Computed values

HfO2 (P42/nmc), (100) surface, 3.6 Å film
functional: RPBE
E_vac − E_CBM: 2.1 eV
measured: HfO2 (phase not stated): electron affinity 2.5 eV

In2SeS (R3m), sheet, 2 layers
functional: PBE+D3
remark: doubtful
E_vac − E_CBM: 5.0 eV

vacancy-ordered double perovskite cesium hexachloromolybdate(IV) (Fm-3m, no. 225), (111) face, 12.2 Å slab
functional: r2SCAN meta-GGA
E_vac − E_CBM: 5.1 eV

alpha-GeSe (Pnma), sheet, 3 layers
functional: optB88-vdW
E_vac − E_CBM: 3.8 eV
measured: GeSe (Pnma): electron affinity 4.27 eV (ionisation energy less the band gap)

Hf3SSe5, atomically thin sheet
functional: HSE06 hybrid DFT
E_vac − E_CBM: 4.8 eV

wurtzite CdTe (P63mc), (10-10) surface, 11.9 Å film
functional: PBE0@PBE
E_vac − E_CBM: 3.5 eV
measured: CdTe (cubic, F-43m): electron affinity 4.28 eV

S4SnTi, (110) slab, ~8 Å thick, indexed on the ordered crystal's axes
functional: GGA-PBE
E_vac − E_CBM: 5.5 eV

ordered Ga0.5Al0.5P (I-42d, no. 122), (110) face, 5.8 Å slab
functional: HSE06@PBE
E_vac − E_CBM: 4.9 eV

ordered Cd0.5Hg0.5S, (11-20) slab, approx. thickness 8 Å, Se instead of the outermost S
functional: HSE06 hybrid DFT
E_vac − E_CBM: 4.1 eV

Li4NH (I41/a), (001) surface, 7.4 Å film
functional: PBE0@PBE
E_vac − E_CBM: 1.0 eV

GeBi2Te4 (R-3m), sheet, 2 layers
functional: r2SCAN meta-GGA
E_vac − E_CBM: 4.3 eV

cubic double perovskite BYNO, (110) face, 6.0 Å slab
functional: r2SCAN meta-GGA
E_vac − E_CBM: 2.4 eV

ordered In0.25Al0.75As (Cm, no. 8), (010) face, 10.2 Å slab
functional: HSE06@PBE
E_vac − E_CBM: 4.2 eV

polar orthorhombic zirconia, (100) face, 10.6 Å slab
functional: GGA-PBE
E_vac − E_CBM: 3.3 eV
measured: ZrO2 (phase not stated): electron affinity 2.07 eV

ClTeY (P63mc, no. 186), (11-20) face, 4.2 Å slab
functional: r2SCAN meta-GGA
E_vac − E_CBM: 3.6 eV

AgKTe (P4/nmm, no. 129), (100) face, 11.8 Å slab
functional: GGA-PBEsol
E_vac − E_CBM: 2.8 eV

indium monotelluride (C2/m, no. 12), (010) face, 8.9 Å slab
functional: HSE06 hybrid DFT
E_vac − E_CBM: 4.2 eV

BAs (P63/mmc), sheet, 3 layers
functional: HSEsol
E_vac − E_CBM: 4.9 eV

Mg2O3Zn (C2/m, no. 12), (010) face, 13.6 Å slab
functional: PBE+D3(BJ)
E_vac − E_CBM: 3.7 eV

Hf3S3SeTe2, atomically thin sheet
functional: revTPSS
E_vac − E_CBM: 4.8 eV

ordered SnSe0.5S1.5, S_Sn× center (next to 4 S and 2 Se) in a sheet, 36-site supercell
functional: DFT-LDA
E_vac − E_CBM: 5.6 eV

silicon disulfide, (110) slab, approx. thickness 14 Å, Te instead of the outermost S
functional: GGA-PBE
E_vac − E_CBM: 4.1 eV

zinc sulfide, (10-10) slab, approx. thickness 13 Å, Se instead of the outermost S
functional: GGA-PBE
E_vac − E_CBM: 3.8 eV

NNbO (I41md, no. 109), (110) face, 5.6 Å slab
functional: GGA-PBE
E_vac − E_CBM: 4.5 eV

PtSe2, sheet
functional: r2SCAN meta-GGA
E_vac − E_CBM: 4.4 eV

aluminum antimonide (F-43m, no. 216), (110) face, 6.6 Å slab
functional: HSE06 hybrid DFT
E_vac − E_CBM: 4.8 eV
measured: electron affinity 3.6 eV ((110) face, photoelectric threshold minus the band gap)

yttrium orthoaluminate (R-3c, no. 167), (11-20) face, 5.3 Å slab
functional: GGA-PBEsol
E_vac − E_CBM: 2.3 eV

ordered GeTe0.75S0.25, atomically thin sheet
functional: GGA-PBEsol
E_vac − E_CBM: 3.5 eV

rock-salt ScN (Fm-3m), (001) surface, 4.5 Å film
functional: GGA-PBE
E_vac − E_CBM: 2.8 eV

Ga2Li2SSe3 (Cm, no. 8), (010) face, 7.9 Å slab
functional: PBE+D3
E_vac − E_CBM: 4.3 eV

zinc-blende CdS (F-43m), (110) surface, 16.5 Å film
functional: GGA-PBE
E_vac − E_CBM: 4.6 eV
measured: CdS (P63mc): electron affinity 4.5 eV (n-type)

chalcopyrite copper indium sulfide, (110) face, 3.9 Å slab
functional: GGA-PBEsol
E_vac − E_CBM: 4.0 eV
measured: CuInS2 (chalcopyrite, I-42d): electron affinity 4.04 eV